Formula	Symmetry	Case	observed	Method	Remark	Result
a-InGaZnO$_4$ model prepared by cooling at 3 K/ps	-	In atom (neighbours O at 2.08, 2.12, 2.22 and 2.55 Å; H at 1.73 Å; nearest metal Zn at 3.09 Å; 1.73 Å from the defect) at an O vacancy holding two H (charge 0; as two H on metals; the missing O was bonded to 1 In, 1 Ga and 1 Zn; nearest metals Zn at 2.1 Å, In at 2.1 Å, Zn at 2.7 Å, Ga at 3.0 Å and Ga at 3.1 Å)	-	HSE06 on r2SCAN geometries	such values missed their lab check, which had only other elements; a learned potential made the glass	quadrupole coupling C_Q of ¹¹⁵In 337 MHz; field-gradient asymmetry η 0.60
non-crystalline In–Ga–Zn oxide with [In]:[Ga]:[Zn] = 3:1:2	-	Zn atom (bonded to 4 O; 3.96 Å from the defect) at interstitial H (charge -1; as H on metal; nearest metals In at 1.8 Å, Ga at 2.2 Å, Zn at 2.3 Å, In at 3.1 Å and In at 3.3 Å)	-	LAK on r2SCAN geometries	such values missed their lab check; a learned potential made the glass; usually not the lowest form at this charge	quadrupole coupling C_Q of ⁶⁷Zn 22.8 MHz
skutterudite cobalt triphosphide	-	-	volume 14.33 Å³/atom (diffraction)	rev-vdW-DF2	-	volume 14 Å³/atom
surface reaction Al(CH$_3$CH(CH$_2$)CH$_3$)2(ads) + IrCl(CO)$_3$(ads) → Al(CH$_3$CH(CH$_2$)CH$_3$)2Cl(ads) + Ir(CO)$_3$(ads) on Al/Ir-terminated IrAl(110)	-	-	-	harmonic transition-state theory on optB88-vdW//rev-vdW-DF2	the same calculation in rev-vdW-DF2 missed its lab check on barriers; only an estimate, as no saddle converged	log10 of the forward rate constant in s⁻¹ (200 °C, per site at unit coverages) 13.0; log10 of the forward rate constant in s⁻¹ (300 °C, per site at unit coverages) 13.1; log10 of the forward rate constant in s⁻¹ (400 °C, per site at unit coverages) 13.1
ruthenium (Ru)	P6$_3$/mmc	H adatom on the (0001) surface, unreconstructed, with the A step (close-packed, with a square microfacet), on the vicinal (01-19) surface with terraces 10.5 Å wide on average, between A and B steps in turn, one H per 8.1 Å of step, with H at the step, in an fcc hollow, bonded to 1 Ru of the step's edge and 2 Ru of the terrace	-	RPBE on rescaled PBEsol geometries	not checked against measurements	energy relative to its best terrace site 0.06 eV
Si–N bond cleavage by aqueous HF$_2$⁻ in the silicon nitride cluster model Si(NHSiH$_3$)(NH$_2$)$_2$-NHSiH$_3$	-	3 further explicit waters, etchant at 1 mol/L, associative path	-	r2SCAN-D4/SMD//B3LYP-D4	this method missed its lab check; the change with temperature is unreliable; probably overstates the barrier, as another protonated group would leave first; ωB97M-V's Si-N barriers are far below those from measured etch rates	log10 of the Eyring rate per bond in s⁻¹ (80 °C, 1 mol/L of etchant) 4.6
aluminum nitride (AlN)	P6$_3$mc	substitutional Si on the Al site at the (10$\bar{1}$0) IDB*, charge +1	-	HSE06 on r2SCAN geometries	not checked against measurements	segregation energy (on the site nearest the fault plane, negative if bound) 0.034 eV; segregation energy (on the lowest site near the fault, negative if bound) -0.096 eV
the gas-phase reaction AlH2(CH3) → AlH(CH2) + H2	-	-	-	ωB97M(2)//PBE0-D3(BJ)	not checked against measurements	reaction enthalpy at 298 K 277.1 kJ/mol